First-principles data

ordered Sc₀.₆In₀.₄N (C2/m, #12), point defect Sn_{Sc} (site 1 of 2), 1 of 9 replaced by DFT-PBE => ΔE_sub 5.45 eV
ordered GaTe₀.₅S₀.₅, 2D form by DFT (LDA) => computed electronic band gap 0.82 eV
ordered Mg₀.₇₅Zn₀.₂₅O (Pm-3m, #221), point defect Al_{Zn}, 1 of 8 replaced by DFT-PBEsol => ΔE_sub -1.84 eV
bismuth sulfide (Bi₂S₃) (R-3m, #166), 2D form, N = 2 layers by PET-OMAD-S+D3(BJ) (machine-learned potential) => energy of cleavage 0.57 J m⁻²
alpha-vanadium pentoxide (Pmmn, #59) by DFT-PBEsol => computed electronic band gap 1.77 eV; vs observed: band gap 2.35 eV
orthorhombic strontium stannate (Pnma, #62), (001) face, slab thickness = 11.6 Å by PBEsol+D3(BJ) => computed electronic band gap 1.21 eV; vs observed: bulk SrSnO3 (Pnma): optical gap 4.1 eV (roughly, an indirect gap, at an unstated temperature)
rock salt zirconium carbide, point defect Zrᵢ×, 54 atoms per supercell by DFT (r2SCAN) => largest displacement of a host atom 0.407 Å
ScCo₃B₂ (P6/mmm, #191), point defect C_{B}, 8.33% C doping by DFT-PBE => density of states within about 0.4 eV of the Fermi energy 0.551 states/eV per atom